DFT results

crystal & symmetry & case & experiment & functional & remark & result \\
\hline
Mg$_2$AsN$_3$ & #36 & (100) facet & - & r2SCAN+rVV10 & - & surface energy 1.64 J/m2 \\
(SeF$_6$)$_{11}$(TeF$_6$) & #147 & - & - & optB86b-vdW & - & formation energy -1.70 eV/atom \\
V$_2$GaC (vanadium gallium carbide) & #194 & - & density 6.39 g/cm³ (theoretical density from lattice parameters) & r²SCAN & - & density 6.48 g/cm³; energy above competing phases -58 meV/atom; cohesive energy 5.54 eV/atom; states at Fermi level 0.58 per eV per atom \\
Sr$_4$Ti$_3$O$_{10}$ (strontium titanium oxide) & #139 & interstitial Na & - & the study of a defect (r2SCAN, against HSE06's band edges) & - & defect's formation energy in mid-gap, under the growth that favours it 0.38 eV; interstitial's formation energy in mid-gap, from its element 0.38 eV \\
monoclinic HfO2 & P21/c & Y on Hf's site & - & r2SCAN, against HSE06's band edges & - & defect's acceptor level, above the valence-band top 0.76 eV; defect's deepest level, from the nearer band edge 0.76 eV \\
Zr-Au compound ZrAu$_2$ & #139 & - & - & r²SCAN & the magnetic order is undecided & largest atomic moment 0.22 μB; magnetisation 0.00 T; size of the spin polarisation at Fermi level 0.00 %; lead of parallel spins over the best other order -1 meV per magnetic atom \\
defect chalcopyrite HgGa2S4 & I-4 & - & bulk modulus 48.1 GPa (defect chalcopyrite, powder, high-pressure experiment) & r²SCAN & - & bulk modulus 44 GPa \\
ZrAl2 & Fd-3m & - & ZrAl2 (P63/mmc): density 4.561 g/cm³ (X-ray density) & r²SCAN & - & density 4.58 g/cm³; energy above competing phases -53 meV/atom; cohesive energy 4.90 eV/atom; states at Fermi level 0.21 per eV per atom \\
Ca-Ir-Zn compound CaIr$_4$Zn$_8$ & #139 & - & - & r²SCAN & - & elongation of the equilibrium shape 1.09; flatness of the equilibrium shape 1; share of the equilibrium shape on its main form of face 26 %; mean surface energy of the equilibrium shape 1.54 J/m²; formation energy of a 5 nm particle -0.172 eV per atom; sphericity of the equilibrium shape 0.96 \\
Cu4SmP2 & P42/mnm & - & - & r²SCAN & - & density 7.71 g/cm³; energy above competing phases -7 meV/atom; states at Fermi level 0.26 per eV per atom \\
Ho-Tl compound HoTl & #221 & (111) facet & - & r²SCAN & - & work function 3.68 eV \\
Ba3V4O13 & C2/c & (100) surface & - & r²SCAN & - & semilocal electron affinity 2.50 eV; semilocal ionisation energy 5.88 eV \\